Simulation summary

Ga2ScN3 (space group #44) by DFT-r2SCAN => density 5.48 g/cc, energy above the convex hull of competing phases 33 meV per atom, cohesive energy of the solid 5.14 eV atom⁻¹
AgInS2 (space group Fd-3m) by DFT-r2SCAN => average volume per atom 19.9 A^3/atom [expt.: AgInS2 (R-3m): volume = 19.76 Å³/atom (diffraction)]
BiAlK (space group #11) by DFT-r2SCAN => net magnetic moment μ 0.00 μB/atom
ReTi2LaBaKO9 (space group #156) by r²SCAN+U => theoretical E_gap 0.36 eV
MnBe3 (space group Pmm2) by DFT-r2SCAN => average volume per atom 9.0 A^3/atom
MnBiO3 (space group #15), transition: Curie by HSE06 fit to orders => MFA Curie temperature from a fit to magnetic orderings calculated with HSE06 184 K, θ_CW (HSE06, fit to magnetic configurations) 184 K, magnon band width W_mag (HSE06 fit to spin configurations) 50 meV, spin-wave stiffness constant from a fit to HSE06 energies of magnetic configurations 43 meV Å² [expt.: MnBiO3 (monoclinic distorted perovskite): Curie-Weiss temperature = 110 K (magnetic susceptibility)]
(CH6N3)(H2AsO4) (space group P21/c) by HSE06+D3 => average volume per atom 9.3 A^3/atom [expt.: volume = 9.58 Å³/atom (295 K, diffraction)]
Al3RuCr (space group #221) by DFT-r2SCAN => density 5.37 g/cc, energy above the convex hull of competing phases 198 meV per atom, cohesive energy of the solid 4.47 eV atom⁻¹, total DOS at the Fermi energy 0.32 per eV per atom
CuCdO2 (space group I41/amd) by r²SCAN+U => net magnetic moment μ 0.00 μB/atom
Au6Ti (space group #11) by DFT-r2SCAN => E_form -0.20 eV atom⁻¹
CuRuO3 (space group P21/c) by DFT-r2SCAN => density 6.66 g/cc, energy above the convex hull of competing phases 171 meV per atom, cohesive energy of the solid 4.60 eV atom⁻¹
VMgSrF6 (space group #15) by r²SCAN+U => site magnetic moment (max.) 2.20 μB, saturation magnetisation μ_0M_s 0.00 T, energy by which FM order is favored over the best competing order -14.5 meV per magnetic atom
Fe2RhPd (space group I4/mmm), double counting: fixed, bands: r2scan, kelvin: 600 by r²SCAN+DMFT at 600 K with a fixed double counting => proportion of states on the magnetic ions at the poorer edge of the DMFT band gap, defined as 0 if the gap is absent or set by a broad band 0.00 %, mean long-time local moment on iron in dynamical mean-field theory 2.79 μB
CrPtYO5 (space group #19) by r²SCAN+U => average volume per atom 10.9 A^3/atom
WMo2N3 (space group C2/m) by DFT-r2SCAN => E_form -0.52 eV atom⁻¹
SrTiSi4N7 (space group P63mc) by DFT-r2SCAN => compression modulus 202 GPa
Ge2S3F2 (space group #3) by r²SCAN+rVV10 => density 3.18 g/cc, energy above the convex hull of competing phases 18 meV per atom, cohesive energy of the solid 3.89 eV atom⁻¹
BeSiAsP (space group #9) by DFT-HSE06 => theoretical E_gap 1.71 eV
In3ScO3 (space group #8) by DFT-r2SCAN => E_form -1.92 eV atom⁻¹
Sc2CuTeO6 (space group #2) by r²SCAN+rVV10 => E_form -2.40 eV atom⁻¹
AlMn4Ge (space group #38) by DFT-r2SCAN => site magnetic moment (max.) 3.69 μB, saturation magnetisation μ_0M_s 0.85 T, absolute DOS spin polarization at E_F 0.00 %, energy by which FM order is favored over the best competing order -123 meV per magnetic atom
Ag2Se3 (space group #166), spin polarization neglected by r²SCAN+rVV10 => average volume per atom 22.5 A^3/atom
Ti2MnN2 (space group #129) by DFT-r2SCAN => site magnetic moment (max.) 2.67 μB, saturation magnetisation μ_0M_s 0.00 T, absolute DOS spin polarization at E_F 0.00 %, energy by which FM order is favored over the best competing order -128 meV per magnetic atom
KCN (space group #12) by DFT-r2SCAN => E_form -0.36 eV atom⁻¹ [expt.: KCN (Fm-3m): formation enthalpy = -27.12 kcal/mol (298 K)]